Simulation summary

Calculations on C15 ZrV2 in Fd-3m with PET-MAD-S 1.6 (machine-learned potential) yield a formation energy per atom of 0.1 eV atom⁻¹.
Calculations on Sc2TaNbN4 in R3m (2 + 2 superlattice) with PBEsol yield an average DOS within approximately ±0.4 eV of the Fermi level of 0.103 states/eV per atom.
Calculations on Ag2SiSSe2 in Cmc21 with LDA yield a formation energy per atom of -0.3 eV atom⁻¹.
With WC, we obtain for YScN<sub>2</sub> in P4/mmm (periodic 1/1 multilayer) a bulk modulus B<sub>0</sub> of 186 GPa.
As measured, IrGe (Pnma) has a formation enthalpy of -66.2 kJ/mol, or -0.343 eV per atom (by direct synthesis calorimetry). With HSE06, we obtain for IrGe in P6<sub>3</sub>/mmc (remark: doubtful: it includes the strain energy of another functional's geometry) a formation energy per atom of -0.4 eV atom⁻¹.
Calculations on Li<sub>2</sub>LaYCu<sub>4</sub>P<sub>4</sub> in P-3m1 (periodic 1/1 multilayer) with PBEsol yield a cell volume per atom of 15 Å^3/atom.
With MACE-MPA-0 (machine-learned potential), we obtain for Hf<sub>3</sub>Zr<sub>3</sub>MnInBi in P-6 (periodic 1/1 multilayer) (remark: doubtful: it relaxed to a cell whose proportions differ from the given one's by over 8%) a C<sub>44</sub> of 62.27 GPa, a maximum phonon frequency at Γ (simulation cell) of 223.1 cm^-1, an isotropic Poisson ratio (VRH) of 0.309, a polycrystalline longitudinal elastic wave velocity v<sub>l</sub> of 3.992 km/s, a v<sub>t</sub> (polycrystal) of 2.097 km/s and a Debye temperature from elastic wave velocities of 250.0 K.
With r2SCAN, we obtain for TaNbCr<sub>3</sub>Co in P2/m (periodic 1/1 multilayer) an average DOS within approximately ±0.4 eV of the Fermi level of 0.886 states/eV per atom, a spin polarisation in the vicinity of the Fermi level of -5.22 % and a maximum local spin moment of 1.444 Bohr magnetons.
With HISS, we obtain for Zr<sub>3</sub>Ti<sub>3</sub>CN<sub>2</sub> in P31m (periodic 1/1 multilayer) (remark: doubtful) a cell volume per atom of 14 Å^3/atom.
With r2SCAN, we obtain for NaLiB<sub>2</sub>C<sub>2</sub> in P-6m2 (periodic 2/2 multilayer) a cell volume per atom of 8 Å^3/atom.
Calculations on Ni6SnSb in P-6m2 (1 + 1 superlattice) with SCAN (remark: doubtful: it includes the strain energy of another functional's geometry) yield a formation energy per atom of -0.1 eV atom⁻¹.
Calculations on ZrTiIr<sub>4</sub>Cu<sub>2</sub> in P4/mmm (periodic 2/2 multilayer) with r2SCAN yield a formation energy per atom of -0.6 eV atom⁻¹.
With PBEsol, we obtain for B2 RhAl in Pm-3m a cell volume per atom of 13 Å^3/atom.
Calculations on Cr<sub>2</sub>Mn<sub>3</sub>In in P4/mmm with PBEsol yield a cell volume per atom of 12 Å^3/atom.
Calculations on a sheet of GaAlSeS (two layers, parallel, Se over Se) with rVV10 yield a bilayer binding energy of 0.288 J/m^2.
With HSE06, we obtain for ScSbIn2O6 in R3 (1 + 1 superlattice) a formation energy per atom of -2.0 eV atom⁻¹.
Calculations on CoIr<sub>2</sub>PdSi<sub>2</sub>Ge<sub>2</sub> in Pm (periodic 1/1 multilayer) with r2SCAN yield an average bond length from Ge to its 6 closest atoms of 2.491 Å and an average bond length from Si to its 6 closest atoms of 2.473 Å.
With MS-PBEl, we obtain for TiNbPd<sub>4</sub>Al<sub>2</sub> in P-6m2 (periodic 1/1 multilayer) (remark: doubtful: it includes the strain energy of another functional's geometry) a formation energy per atom of -0.7 eV atom⁻¹.
With PET-OMAD-S (machine-learned potential), we obtain for Ti<sub>2</sub>HfTaC<sub>2</sub>N<sub>2</sub> in Cm (periodic 1/1 multilayer) a cell volume per atom of 10 Å^3/atom.
With PBEsol, we obtain for Ti<sub>3</sub>MoCu<sub>2</sub> in P4/mmm an average DOS within approximately ±0.4 eV of the Fermi level of 1.102 states/eV per atom, a Hill-averaged shear modulus G<sub>H</sub> of 44.23 GPa, an aggregate Young's modulus Y (VRH) of 121.0 GPa, a C<sub>11</sub> of 212.3 GPa, a C<sub>12</sub> of 135.4 GPa and a C<sub>13</sub> of 126.8 GPa.
With PET-OMAD-S (machine-learned potential), we obtain for Y<sub>2</sub>AuPb in P2<sub>1</sub>/m a Hill-averaged shear modulus G<sub>H</sub> of 30.49 GPa, an aggregate Young's modulus Y (VRH) of 79.74 GPa, a maximum phonon frequency at Γ (simulation cell) of 155.0 cm^-1, an isotropic Poisson ratio (VRH) of 0.307, a polycrystalline longitudinal elastic wave velocity v<sub>l</sub> of 3.413 km/s and a v<sub>t</sub> (polycrystal) of 1.799 km/s.
With PBEsol, we obtain for BaPdRuSi2 in I-4m2 a cell volume per atom of 20 Å^3/atom.
Calculations on V<sub>2</sub>InC in P6<sub>3</sub>/mmc with BLYP yield an average DOS within approximately ±0.4 eV of the Fermi level of 0.710 states/eV per atom.
Calculations on TiCd in P4/nmm with r2SCAN yield a formation energy per atom of -0.1 eV atom⁻¹.